compound; symmetry; case; expt.; method; remark; result
RuNiAgAl2; I4mm; +1.5% biaxial strain in the (001) plane; -; PBEsol; -; "average DOS within approximately ±0.2 eV of the Fermi level 0.416 states/eV per atom; free-carrier plasma energy averaged over all directions 4.923 eV; intraband plasma energy for polarisation parallel to the basal plane 5.130 eV; Drude ħω_p (c-axis component) 4.480 eV; (ρλ)_avg over directions 11.70 10⁻¹⁶ Ω m²; in-plane ρλ product 10.38 10⁻¹⁶ Ω m²"
ordered PbS0.25Se0.25Te0.5; Pmm2; -; -; r2SCAN; -; hole effective mass (harmonic mean over directions) 0.124 mₑ
ZrPd2O6; P-31m; uniaxially strained by +1% along [1-100], zero transverse strain; -; ωB97X; -; calculated Eg^dir 7.708 eV
NbVMn2; Fm-3m; -; -; RPA@r2SCAN; -; formation energy from the elements -0.18 eV per atom
MoPt2Au2; P-3m1; -; -; MACE-MPA-0 (machine-learned potential); without LO-TO splitting; highest-frequency Γ mode without LO–TO splitting 162 cm^-1
GaAlB2N4; Cm; -0.8% biaxial strain in the (100) plane; -; r2SCAN; -; "lattice constant a 10.49 Å; b 2.820 Å; unit-cell parameter c 4.967 Å; calculated density 4.410 g/cm^3; average nearest-neighbour interatomic distance 1.662 Å; smallest first-neighbour distance of nitrogen 1.525 Å"
NaLiCdSiS2Se2; P1; -; -; PBEsol; -; static dielectric constant κ 8.3
ZrTaSnS6; P3m1; lattice fixed to that of ZrTaSnSe6; -; rVV10; -; min. optical phonon freq. at Γ (imag. as negative) 11.49 cm^-1
ordered Cd0.2Mg0.8S0.8Se0.2; I-4m2; (110) biaxial strain, ε = -4.5%; -; r2SCAN+D4; without LO-TO splitting; highest-frequency Γ mode without LO–TO splitting 404 cm^-1
BaPdNiGa; R3m; -; -; MACE-MPA-0 (machine-learned potential); -; mean atomic volume 23.1 A^3/atom
LaCu2P2; P-3m1; -; -; SCAN+rVV10; -; average DOS within approximately ±0.2 eV of the Fermi level 0.558 states/eV per atom
ordered In0.5Ga0.125Al0.375As; P-4m2; -; -; SCAN; -; calculated band gap 0.75 eV
Co2HfSi2; I4/mmm; +1% biaxial strain in the (110) plane; -; r2SCAN; -; perpendicular strain ε⊥ along the (110) normal -0.537 %
AlNiCu4; P4/mmm; -; -; PBEsol; doubtful: it relaxed to a cell whose proportions differ from the given one's by over 8%; min. optical phonon freq. at Γ (imag. as negative) 129.4 cm^-1
ordered Mg0.25Cd0.25Hg0.5Se; I-42m; uniaxial strain ∥ [100]: +1.6%; -; PBE0; without LO-TO splitting; highest-frequency Γ mode without LO–TO splitting 271 cm^-1
BaCu2GeS4; P3_121; (0001) biaxial strain, ε = +1.6%; unstrained BaCu2GeS4 (P3121): band gap = 2.47 eV (powder); HSE06; -; calculated Eg^dir 2.344 eV